DFT results

Sr2H4SeS3 (Cm); rVV10 (remark: doubtful); effective mass of electrons 0.60 m₀
Ru2TaSi (No. 123); SCAN+rVV10; E_form -0.62 eV per atom
MoW2NbB4 (No. 38); r2SCAN+D3(BJ); mean atomic volume 10.4 A^3/atom
NbWRhAl (P4mm); DFT-PBEsol; ρλ figure of merit for basal-plane transport 9.120 10⁻¹⁶ Ω m²; ρ0 × λ (∥ c) 17.32 10⁻¹⁶ Ω m²
LaBaNO (No. 160), (10-10) biaxial strain, ε = +1.5%; PBEsol+D4; strain energy per atom 2.093 meV per atom; avg. in-plane stress (+ = tension) 1.671 GPa
NiIrMo2 (No. 47); DFT-PBEsol; near-Fermi-level density of states (DOS, window half-width ≈ 0.4 eV) 0.772 states/eV per atom
ordered Zn0.25Cd0.75S0.25Te0.75 (No. 8); PBEsol+D3; reciprocal of the direction-averaged inverse hole effective mass 0.193 m₀; mixing energy relative to Zn4STe3 and Cd4STe3 in the I-42m structure 0.584 meV per atom
AuSr2P (No. 225); BLYP; compression modulus 48 GPa
IrTi5 (No. 123); DFT-PBEsol (remark: without LO-TO splitting); top zone-centre optical mode 313 cm^-1
ordered Pt2Ge0.5Si0.5 (No. 123); hybrid DFT (HSE06) (remark: without LO-TO splitting); top zone-centre optical mode 388 cm^-1
2H-YCuO2 (P63/mmc); DFT-PBEsol; E_form -2.41 eV per atom
PbMnAg2S4 (No. 121); DFT (r2SCAN); density ρ 5.218 g/cm3; average distance from each atom to its closest neighbor 2.396 angstrom; unit cell dimension a 5.907 angstrom; lattice parameter c 11.05 angstrom; mean distance d_avg of the 4 nearest atoms from the S site 2.515 angstrom
Pd3La4O8 (No. 139); DFT-PBEsol; mean atomic volume 14.3 A^3/atom
BaTeBr (No. 71); MS2 (remark: doubtful: it includes the strain energy of another functional's geometry); E_form -1.87 eV per atom
Nb3Rh (Pm-3n), +1% uniaxial strain along [110]; DFT (LDA); near-Fermi-level density of states (DOS, window half-width ≈ 0.2 eV) 0.805 states/eV per atom
trigonal Ge2Bi2Te5; hybrid DFT (HSE06); calculated Eg 1.03 eV
ordered Sn0.1Si0.4Ge0.5 (No. 44); vdW-DF3-opt1 (remark: doubtful: it includes the strain energy of another functional's geometry); E_form 0.04 eV per atom
InScS2 (No. 166), (0001) in-plane biaxial strain of -1.5%, no out-of-plane cell relaxation; MACE-MPA-0+D3(BJ) (machine-learned potential); strain energy per atom 3.803 meV per atom; avg. in-plane stress (+ = tension) -1.977 GPa
Be3Cd5Se4Te4 (No. 160); HSEsol; calculated Eg^dir 0.951 eV
PtSe2Cl6 (No. 2); rVV10; compression modulus 16 GPa
FePt2Ir (No. 47); DFT-PBEsol (remark: not the ground state); net magnetization 0.78 μB per atom
monoclinic Cu2SiS3 (Cc), +3.6% uniaxial strain along [001]; PET-MAD-S 1.6 (machine-learned potential); strain energy per atom 6.887 meV per atom; uniaxial stress (tension positive) 3.562 GPa
Zn5S3SeTe (R3m); optPBE-vdW (remark: doubtful: the gap is so narrow that the bands may be inverted); reciprocal of the direction-averaged inverse hole effective mass 0.266 m₀
SnMgSe2 (No. 166); DFT (r2SCAN); lowest zone-center optical phonon frequency (negative if imaginary) 51.73 cm^-1
Ga2SbTe2Se2 (Cm); DFT (LDA) (remark: doubtful: it includes the strain energy of another functional's geometry); E_form -0.19 eV per atom
Ag2CaGe2 (No. 139); DFT (r2SCAN); mean atomic volume 20.4 A^3/atom [measured: volume 20.49 Å³/atom (diffraction)]
ordered Ag2TiSe0.5S0.5Te2 (No. 8); DFT-PBEsol (remark: doubtful: the gap is so narrow that the bands may be crossed or inverted); calculated Eg 0.14 eV
TaSr2RbO5 (No. 71); DFT-PBEsol; GH 53.74 GPa; Hill Young's modulus EH 137.8 GPa; Poisson's ratio (Hill) 0.281; longitudinal acoustic velocity (polycrystalline average) 5.406 km s⁻¹; aggregate shear-wave velocity VS 2.981 km s⁻¹
Ag4Cl3Br (Pm-3m); r2SCAN+D3(BJ)-ATM; E_form -0.64 eV per atom
ordered CdS0.8Se0.2 (No. 82); Stillinger-Weber (force field); mean atomic volume 25.4 A^3/atom
AuRb2Br3Cl (No. 38); DFT (LDA); near-Fermi-level density of states (DOS, window half-width ≈ 0.2 eV) 0.455 states/eV per atom
VTi4TaC3 (No. 156); DFT-PBEsol; net magnetization 0.04 μB per atom